- Ga16BiSe15 (space group P3m1): r²SCAN+D3(BJ) theoretical HOMO-LUMO gap 0.000 eV
- Cu2GeSeTe2 (space group Cm), Zn substituting for Cu, 1 in 12: DFT (r2SCAN) theoretical HOMO-LUMO gap 0.000 eV
- W2MoS6 (space group Cm), 2D slab, 2-layer stack: rev-vdW-DF2 (remark: doubtful) IP 5.57 eV
- Sr4IrO6 (space group R-3c), Sn_Ir, 1 of 4 replaced: DFT (PBEsol) ΔE_sub -2.42 eV
- CrGeO4 (space group I41md), (110) surface, 8.8 Å slab: DFT (r2SCAN) mean NN distance 1.826 angstrom, slab thickness between the outermost nuclei 8.501 angstrom, minimum distance between any two atoms 1.746 angstrom
- B1 zirconium carbide, Pb_Zr, 1 of 16 replaced: hybrid DFT (HSE06) N(E) within ~0.4 eV of EF 0.138 states/eV per atom
- Hf4GaAlN2 (space group P-6m2), Ga_Al^0, 32-atom simulation cell: DFT (r2SCAN) average outward movement of the atoms coordinating the defect site -0.006 angstrom, displacement d_max of the most displaced host atom 0.016 angstrom
- NiAl (space group P3m1), (11-20) surface, 6.8 Å film: DFT (r2SCAN) electron work function 4.41 eV [expt.: NiAl (Pm-3m): work function = 4.8 eV (single crystal, (110) face)]
- ZrTiGe4O12 (space group C2), Li_i^0, 36-atom simulation cell: LC-ωPBE theoretical HOMO-LUMO gap 7.737 eV, net spin magnetic moment per cell 1 Bohr magnetons, maximum spin magnetic moment on a single atom 0.739 Bohr magnetons
- Pd4Pt4In (space group I4/mmm): LAK (remark: doubtful: it includes the strain energy of another functional's geometry) energy relative to the composition-weighted average of Pt8In and Pd8In in their I4/mmm forms -29.92 meV/atom
- Mn4AlC2As (space group P-6m2), Si_C, 1 of 8 replaced: DFT (LDA) N(E) within ~0.4 eV of EF 0.596 states/eV per atom, spin polarisation of the electronic states near the Fermi level -14.63 %, net spin magnetic moment per cell 25.18 Bohr magnetons, maximum spin magnetic moment on a single atom 2.198 Bohr magnetons
- Mo2As2P (space group Imm2): DFT (r2SCAN) formation enthalpy -0.34 eV per atom
- Cs2IrOCl5 (space group Cmcm): DFT (r2SCAN) a-axis lattice constant 7.160 angstrom, unit-cell parameter b 16.68 angstrom, lattice parameter c 8.680 angstrom
- Y2RuFe3 (space group P63/mmc), (10-10) surface, 8.7 Å slab: DFT (PBEsol) N(E) within ~0.2 eV of EF 1.187 states/eV per atom, spin polarisation of the electronic states near the Fermi level -19.70 %, maximum spin magnetic moment on a single atom 2.065 Bohr magnetons
- Co3PtNi3 (space group P63/m), (0001) surface, 4.1 Å slab: DFT (PBEsol) magnetic moment per atom 1.17 μB/atom
- Ti4PtZn (space group P4/mmm), (101) surface, 8.9 Å slab: DFT (PBEsol) electron work function 3.29 eV
- fergusonite lutetium tantalate (space group C2/c), Ni_Ta, 1 of 4 replaced: CAM-B3LYP theoretical HOMO-LUMO gap 3.648 eV, net spin magnetic moment per cell 1 Bohr magnetons, maximum spin magnetic moment on a single atom 0.475 Bohr magnetons
- delafossite RhPdO2, V_Rh^0, 28-atom simulation cell: BEEF-vdW N(E) within ~0.4 eV of EF 0.540 states/eV per atom
- CaHI (space group P4/nmm), sheet, 1 layer: HSE06+BSE ground-state direct-exciton binding energy 1.127 eV, lowest dipole-allowed exciton energy 4.013 eV
- Mn2Fe2CoPd2Ni (space group Fmmm): HISS (remark: doubtful: the run may have ended in a false, metastable or unconverged electronic or spin state) N(E) within ~0.4 eV of EF 0.262 states/eV per atom, spin polarisation of the electronic states near the Fermi level -28.82 %
- stannite Cu2HgGeTe4, (100) surface, 6.1 Å slab: DFT (PBEsol) electron affinity χ 4.43 eV
- BaAu3Ge (space group C2/m), Ni substituting for Au (4-fold site), 1 in 18: DFT (r2SCAN) N(E) within ~0.4 eV of EF 0.371 states/eV per atom
- Zr4GeC2As (space group P-6m2): DFT (PBEsol) bulk modulus K 162 GPa
- CsAlH2 (space group Cmcm), (100) surface, 5.9 Å slab: vdW-DF3-opt2 IP 1.94 eV
- ZrTiI4, Nb_Zr in a sheet, 1 of 6 replaced: DFT (r2SCAN) net spin magnetic moment per cell 1 Bohr magnetons, maximum spin magnetic moment on a single atom 1.419 Bohr magnetons
- HfFe6Ga6 (space group Immm), V_Ga^0 (site 2 of 3), 26-atom simulation cell: hybrid DFT (HSE06) N(E) within ~0.4 eV of EF 0.345 states/eV per atom, spin polarisation of the electronic states near the Fermi level -13.93 %, net spin magnetic moment per cell 31.72 Bohr magnetons, maximum spin magnetic moment on a single atom 3.029 Bohr magnetons
- C54 RuAl2, (100) surface, 3.5 Å slab: hybrid DFT (HSE06) (remark: doubtful: it includes the strain energy of another functional's geometry) E_surf 2.34 J/m^2
- Ba2CuWO6 (space group I4/mmm), O_i^0, 30-atom host supercell, chemical potentials taken from the elemental phases: optPBE-vdW (remark: doubtful: it includes the strain energy of another functional's geometry) defect formation enthalpy ΔHf 1.99 eV
- IrCoGe2 (space group P4/mmm): PET-OMat-S (machine-learned potential) (remark: without LO-TO splitting) highest phonon wavenumber at q = 0 (without LO–TO splitting) 233 cm⁻¹
- Ca2Ni12P7 (space group P-6): HSE12 N(E) within ~0.4 eV of EF 0.352 states/eV per atom
- InAl2B2As5 (space group R3m): hybrid DFT (HSE06) theoretical max. energy gap near EF 0.216 eV, theoretical HOMO-LUMO gap 0.216 eV
- CdZn2S2Se (space group P63mc), (10-10) surface, 3.4 Å slab: vdW-DF3-opt2 electron affinity χ 3.86 eV